DFT results

revPBE run on LuYO3 [P3m1, no. 156] finished: electron effective mass = 0.48 m_e
PBE run on LaNiCdSi [Cmmm, no. 65] finished: density of states within about 0.2 eV of the Fermi level = 0.716 states/eV per atom
PET-OMat-S (machine-learned potential) run on Heusler TiFe2Sn [Fm-3m, no. 225] finished: lowest optical phonon at the zone centre (negative if imaginary) = 226.5 cm⁻¹
PBE run on SnPb3Se3Te [Pm, no. 6] finished: theoretical band gap = 0.00 eV
PBEsol run on MnCoSn [P63/mmc, no. 194] finished: formation energy = 0.01 eV/atom
MACE-MPA-0 (machine-learned potential) run on SnGe5 [Imm2, no. 44], (100) plane strained biaxially by +2.4% finished: volume = 25.9 Å³/atom
HSE06 run on Cs4I3Br [Im-3m], at 3 GPa finished: theoretical band gap = 4.82 eV
HSE06@PBE run on CdZn2O3 [Cm, no. 8], +2% [010] uniaxial strain finished: theoretical band gap = 1.75 eV
PBE run on InGaN2 [I-42d, no. 122], in the InAlN2 lattice finished: mean distance to the nearest neighbour = 1.994 Å, mean distance from the Ga site to its 4 nearest neighbours = 1.944 Å
PBEsol run on ScGa2AlN4 [P-42m, no. 111] finished: lowest optical phonon at the zone centre (negative if imaginary) = 181.0 cm⁻¹, mean electronic relative permittivity = 6.005
PBE run on CuSbSe2 (copper antimony diselenide) [P3m1, no. 156] finished: density = 5.356 g/cm³, mean distance to the nearest neighbour = 2.517 Å, lattice constant a = 4.105 Å, lattice constant c = 7.294 Å, mean distance from the Cu site to its 4 nearest neighbours = 2.421 Å
r2SCAN run on Na2BiSbO6 [R3, no. 146], ε_biax = +1% in the (0001) plane, all other strains zero finished: mean distance to the nearest neighbour = 2.089 Å, shortest distance from Bi to its first shell of neighbours = 2.112 Å, longest distance from Bi to its first shell of neighbours = 2.152 Å
PBE run on InBPAs [Pm, no. 6] (remark: doubtful) finished: density of states within about 0.2 eV of the Fermi level = 0.044 states/eV per atom
PET-OMat-S (machine-learned potential) run on W2Mo2S7Se, sheet, +1% in-plane biaxial strain finished: energy relative to the unstrained cell = 2.772 meV/atom, mean in-plane stress, positive in tension = 1.484 N/m
GLLB-SC run on Hf3Se2S4 [P-1, no. 2] finished: hole mass (harmonic mean over directions) = 0.773 m_e
r2SCAN run on B2 YZn, (111) plane strained biaxially by +1% finished: volume = 23.0 Å³/atom [lab value: unstrained YZn (Pm-3m): volume = 22.56 Å³/atom (diffraction)]
LDA run on WAlN2 [Pmm2] finished: theoretical band gap = 0.00 eV
LDA run on MgBe2As2 [P-3m1, no. 164] finished: bulk modulus = 85 GPa
PET-OMAD-S+D3(BJ) (machine-learned potential) run on Ga5AlSb6 [P3m1] finished: volume = 27.6 Å³/atom
MACE-MPA-0 (machine-learned potential) run on wurtzite aluminium antimonide, (11-20) plane strained biaxially by -1.2% finished: volume = 29.5 Å³/atom [lab value: unstrained AlSb (F-43m): volume = 28.86 Å³/atom (diffraction)]
PBEsol run on A-type lanthanum(III) oxide, (0001) plane strained biaxially by -1.5% finished: lattice constant a = 3.846 Å, lattice constant c = 6.152 Å, density = 6.864 g/cm³, mean distance to the nearest neighbour = 2.396 Å, shortest distance from La to its first shell of neighbours = 2.323 Å, longest distance from La to its first shell of neighbours = 2.687 Å [lab value: unstrained La2O3 (P-3m1): density = 6560 kg/m³, or 6.56 g/cm³; unstrained La2O3 (hexagonal, P-3m1): a = 3.937, c = 6.13 Å]
PBE run on CaSrTi2O6 [P4/mmm, no. 123] finished: volume = 12.0 Å³/atom
PBE run on TiSi2O6 [C2, no. 5] finished: volume = 15.4 Å³/atom
PBE0@PBE run on In3GaAl2N6 [P3m1] finished: theoretical band gap = 2.05 eV